[r2SCAN] CsSrAsO3 in P21/c: atomic volume = 21.5 Å^3/atom
[r2SCAN+U] Pt2HfO6 in P-31m, trigonal: atomic volume = 11.4 Å^3/atom
[r2SCAN] CsGe8H in P2_1/m, monoclinic: atomic volume = 23.8 Å^3/atom
[r2SCAN] Tl2AlTi(AsO4)3 in P2_13, cubic: atomic volume = 13.6 Å^3/atom
[r2SCAN] InGa3O6 in Cm: atomic volume = 11.7 Å^3/atom
[r2SCAN+rVV10] LiBeP in R3m: atomic volume = 12.5 Å^3/atom; vs observed: LiBeP (P4/nmm): volume 13.15 Å³/atom (diffraction)
[r2SCAN] Ba5Nb5O14 in P2/m, monoclinic: atomic volume = 14.3 Å^3/atom
[r2SCAN+U] NaCuMgTiO4 in P21/m: atomic volume = 11.0 Å^3/atom
[r2SCAN] AgCrP2S6 in P-31c, trigonal: atomic volume = 21.4 Å^3/atom; vs observed: AgCrP2S6 (P2/c): volume 20.32 Å³/atom (diffraction)
[r2SCAN] WRhPd in Imm2, orthorhombic: atomic volume = 14.6 Å^3/atom
[r2SCAN] Sc3ZrC3O in R-3m, rhombohedral: atomic volume = 13.4 Å^3/atom
[HSE06] Ag2AuRhS4 in P2/m, monoclinic: atomic volume = 20.1 Å^3/atom
[r2SCAN] KBa2Sb2O7 in I4/mmm, tetragonal: atomic volume = 15.4 Å^3/atom
[r2SCAN] ThPaGeTe in P4/nmm, tetragonal: atomic volume = 26.1 Å^3/atom
[r2SCAN] HgBeSe2 in I-42d: atomic volume = 22.4 Å^3/atom
[HSE06+D3] CuCdAuSiTe4 in I-4, tetragonal: atomic volume = 28.1 Å^3/atom
[r2SCAN] Ba5Ca2Rh3 in Cmc2_1, orthorhombic: atomic volume = 34.7 Å^3/atom
[r2SCAN] Na2PtAl3O6 in R-3m, rhombohedral: atomic volume = 9.7 Å^3/atom
[r2SCAN+rVV10] Cd4SeS3 in Pmn21: atomic volume = 25.8 Å^3/atom
[r2SCAN+rVV10] LiGaSb2 in Pca2_1, orthorhombic: atomic volume = 25.1 Å^3/atom
[r2SCAN] FeNi7 in Fm-3m: atomic volume = 10.7 Å^3/atom
[r2SCAN] TiV2C3 in C2/m: atomic volume = 9.3 Å^3/atom
[optB86b-vdW] CsNa7Br2 in P4/mmm, tetragonal: atomic volume = 34.7 Å^3/atom
[r2SCAN] Mg4RhAu6Ga6 in Im-3m, cubic: atomic volume = 17.1 Å^3/atom
[r2SCAN] ScTiTe2 in P-3m1, trigonal: atomic volume = 24.8 Å^3/atom
[r2SCAN] Ti2W3Al in R-3m: atomic volume = 16.8 Å^3/atom
[HSE06] La2MgSnO6 in P2_1/c, monoclinic: atomic volume = 12.9 Å^3/atom
[r2SCAN] In6TeO12 in R-3, rhombohedral: atomic volume = 12.3 Å^3/atom
[r2SCAN] KZn4ScO6 in R-3m, rhombohedral: atomic volume = 12.4 Å^3/atom
[r2SCAN] Lu5Pb3Ge in Cmc2_1, orthorhombic: atomic volume = 26.4 Å^3/atom
[r2SCAN+rVV10] MgCd2GeTe2Se2 in P3m1: atomic volume = 28.9 Å^3/atom
[r2SCAN] Y5Ni2Bi in I4/mcm, tetragonal: atomic volume = 25.0 Å^3/atom